* tetragonal RbAg5Te3 (P4/mmm): r2SCAN+rVV10 G 11 GPa, Young's modulus (Y) 29 GPa
* NiB (P63/mmc): DFT-r2SCAN E_form -0.1 eV per atom [experimental value: NiB (Cmcm): formation enthalpy -46 kJ/mol (quoted from thermochemical reference data)]
* monoclinic IrBi2 (P2_1/c): DFT-r2SCAN incompressibility 100 GPa
* tetragonal NdCu2Ge2 (I4/mmm): DFT-r2SCAN E_form -0.6 eV per atom
* LuBiF6 (P-6): DD-r2SCANH with spin-orbit coupling calculated band gap Eg 7.5 eV
* Ba2SeI2 (R-3m): r2SCAN+rVV10 theoretical density 4.56 g/cm^3, signed distance to the hull of all other phases (positive above) 81 meV atom⁻¹, cohesion energy 4.15 eV per atom
* monoclinic KLaSiS4 (P2_1/m): DFT-PBE mean atomic volume 27 A^3/atom
* tetragonal Pd5Pt2Pb (P4/mmm): DFT-PBE mean atomic volume 16 A^3/atom
* cubic Os2TiSi (Fm-3m): DFT-r2SCAN G 157 GPa, Young's modulus (Y) 400 GPa
* tetragonal Pb2CrWO6 (I4mm): r2SCAN+U energy of the lowest non-ferromagnetic order relative to the ferromagnetic state -62 meV per magnetic atom
* monoclinic K3Li4Fe2S6 (C2/m): DFT-r2SCAN calculated smallest direct band-gap energy Eg,dir 1.45 eV
* orthorhombic Lu2B3 (Cmcm): DFT-r2SCAN G 107 GPa, Young's modulus (Y) 242 GPa